Computed values

1. La2 Mg16 Ru1 (R3m, No. 160): r2SCAN electrons per atom (filled shells, La 5d) 2.9, band centre from the Fermi level (filled shells, La 5d) -1.42 eV, electrons per atom (filled shells, La 4f) 0.2, band centre from the Fermi level (filled shells, La 4f) -1.27 eV, electrons per atom (filled shells, Ru 4d) 7.9, band centre from the Fermi level (filled shells, Ru 4d) -1.68 eV
2. Ba1 Bi4 Ti3 (Fmmm, No. 69): r2SCAN+rVV10 electrons per atom (filled shells, Ba 5p) 6.0, band centre from the Fermi level (filled shells, Ba 5p) -14.00 eV, electrons per atom (filled shells, Ti 3d) 3.0, band centre from the Fermi level (filled shells, Ti 3d) -1.32 eV, electrons per atom (filled shells, Bi 6s) 1.8, band centre from the Fermi level (filled shells, Bi 6s) -10.95 eV
3. Ru4 Ti1 V3 (Pmmm, No. 47): r2SCAN unscreened plasma energy of free electrons 5.03 eV, least unscreened plasma energy over polarisations 4.21 eV, lowest plasmon 10.91 eV, sunlight absorbed by an opaque piece 38 %, daylight through a 10 nm film 11 %, width of hyperbolic range 0.00 eV
4. Ba2 Cr1 Cu2 F12 (P1̄, No. 2): r2SCAN+U energy of formation -3.00 eV per atom
5. Au3 Ta1 (Pmmn, No. 59): r2SCAN nearest neighbours (Au–Au) 2.78 Å, nearest neighbours (Ta–Au) 2.81 Å
6. Pd1 S5 V2 (C2/m, No. 12): r2SCAN (remark: metallic, and in good metals electrons carry most of the heat) bulk over shear modulus 2.74, longitudinal sound speed 4.33 km/s, transverse sound speed 2.15 km/s, mean sound speed 2.41 km/s, Debye temperature 276 K, minimum lattice thermal conductivity 0.71 W/(m K)
7. double perovskite Sr₂DySbO₆: r2SCAN quadrupole coupling size (Sb) 10.8 MHz, highest NQR line (Sb) 2.90 MHz
8. Fe3 Zr5 (P4/mmm, No. 123): r2SCAN interband ε2 (0.5 eV) 60, interband ε2 (0.75 eV) 41, interband ε2 (1 eV) 35, interband ε2 (1.25 eV) 37, interband ε2 (1.5 eV) 34, interband ε2 (2 eV) 22
9. Co2 Rh1 Ta1 (P4/mmm, No. 123): r2SCAN quadrupole coupling size (Co) 44.8 MHz, highest NQR line (Co) 9.46 MHz, field gradient Vzz (Rh) -6.66 ×10²¹ V/m², field gradient's asymmetry (Rh) 0.00
10. C2 Co1 Tm1 (Amm2, No. 38): r2SCAN unscreened plasma energy of free electrons 2.41 eV, least unscreened plasma energy over polarisations 2.05 eV, lowest plasmon 18.08 eV, sunlight absorbed by an opaque piece 56 %, daylight through a 10 nm film 38 %, width of hyperbolic range 0.57 eV
11. Hf4 S8 Y1 (R3̄m, No. 166): r2SCAN resistivity times mean free path along worst axis 75.5 ×10⁻¹⁶ Ω m²
12. Ag2CuTe2S6 (C2/m): r2SCAN states at the Fermi level 0.29 per eV per atom
13. Pt1 Zr1 (Pnma, No. 62): r2SCAN volume 19.1 Å³ per atom [observed: Pt1 Zr1 (Pm-3m): volume = 18.13 Å³/atom (diffraction)]
14. F5 K1 Pb2 (Cmcm, No. 63): r2SCAN field gradient Vzz (K) -1.09 ×10²¹ V/m², field gradient's asymmetry (K) 0.91, quadrupole coupling size (K) 1.59 MHz, highest NQR line (K) 0.897 MHz, field gradient Vzz (Pb) -11.0 ×10²¹ V/m², field gradient's asymmetry (Pb) 0.49
15. Ac1 Ag4 Cd2 (I4/mmm, No. 139): r2SCAN mean Bader basin volume (Ac) 25.4 Å³, mean Bader basin volume (Ag) 21.6 Å³, mean Bader basin volume (Cd) 19.9 Å³
16. mercury(II) cyanamide (P2₁/c, No. 14): r2SCAN+rVV10 distance to the next valence band 0.00 eV
17. Ge1 Se5 Sn1 Sr2 (Cmc2₁, No. 36): r2SCAN+rVV10 energy of formation -1.26 eV per atom
18. Ag4 S4 Ti1 (I4̄2m, No. 121): r2SCAN r2SCAN gap without the coupling 1.42 eV
19. Ca1 Ga6 Zn2 (P4/mmm, No. 123): r2SCAN states at the Fermi level per eV per atom of its element (Ca 3d) 0.47, states at the Fermi level per eV per atom of its element (Zn 3d) 0.011, states at the Fermi level per eV per atom of its element (Ga 4s) 0.13, states at the Fermi level per eV per atom of its element (Ga 4p) 0.34
20. orthorhombic Gd₂TiO₅: r2SCAN electrons per atom (filled shells, Gd 5d) 1.2, band centre from the valence band top (filled shells, Gd 5d) -2.43 eV, electrons per atom (filled shells, Gd 4f) 7.1, band centre from the valence band top (filled shells, Gd 4f) -2.06 eV, electrons per atom (filled shells, Ti 3d) 2.0, band centre from the valence band top (filled shells, Ti 3d) -3.01 eV
21. Fe4 Hf5 In1 (P4/mmm, No. 123): r2SCAN log moment slope with log volume 2.63, hydrostatic bulk modulus 132 GPa
22. B12 Br1 H12 Rb3 (R3̄m, No. 166): r2SCAN bulk over shear modulus 1.54, longitudinal sound speed 3.67 km/s, transverse sound speed 2.16 km/s, mean sound speed 2.40 km/s, Debye temperature 310 K, minimum lattice thermal conductivity 0.84 W/(m K)
23. As2 Ba1 Pd5 (Immm, No. 71): r2SCAN elastic constant (C11) 133 GPa, elastic constant (C12) 65.3 GPa, elastic constant (C13) 67.0 GPa, elastic constant (C22) 186 GPa, elastic constant (C23) 61.3 GPa, elastic constant (C33) 134 GPa
24. K2 S1 Se2 V1 (P1̄, No. 2): r2SCAN+rVV10 electron mass (at 19° from [10−1]) 1.6 m_e, electron mass (at 15° from b) 3.6 m_e, electron mass (at 25° from [1−11]) 10 m_e
25. Br1 Cl1 P1 Y2 (P3m1, No. 156): r2SCAN+rVV10 nearest neighbours (Y–P) 2.75 Å, nearest neighbours (Y–Cl) 2.80 Å, nearest neighbours (Y–Br) 2.92 Å
26. Au1 I2 Rb1 (R3̄m, No. 166): r2SCAN+rVV10 mean electron mass 0.55 electron masses
27. Ag1 Ga2 I1 Te3 (Cm, No. 8): r2SCAN+rVV10 mean electron mass 0.37 electron masses
28. Cs2 Cu1 H4 Li1 (Fddd, No. 70): HSE06 calculated band gap 3.06 eV
29. Cu3 Mn1 Te4 (P4̄3m, No. 215): r2SCAN+rVV10 shear modulus 15.1 GPa, Young's modulus 40.2 GPa, Poisson ratio 0.33, density 6.59 g/cm³, hydrostatic bulk modulus 39.9 GPa, universal anisotropy index 0.38
30. PdUSe3 (Pnma): r2SCAN bulk over shear modulus 2.48, longitudinal sound speed 3.53 km/s, transverse sound speed 1.81 km/s, mean sound speed 2.02 km/s, Debye temperature 213 K, minimum lattice thermal conductivity 0.50 W/(m K)
31. Ir1 Mg4 Rh1 Si2 (P6̄m2, No. 187): r2SCAN plasma frequency 5.17 eV, rms Fermi velocity 9.81 ×10⁵ m/s, resistivity times mean free path 18.8 ×10⁻¹⁶ Ω m², lowest plasma frequency 0.90 eV, highest plasma frequency 6.30 eV, resistivity times mean free path along best axis 12.7 ×10⁻¹⁶ Ω m²
32. Bi1 La1 S3 (P2₁/m, No. 11): r2SCAN+rVV10 shifted to the HSE06 gap refractive index at long wavelengths 3.00, electronic permittivity 9.00, refractive index at 589 nm 3.46, birefringence at long wavelengths 0.084, birefringence at 589 nm 0.143, onset of direct absorption at 1 per μm 2.05 eV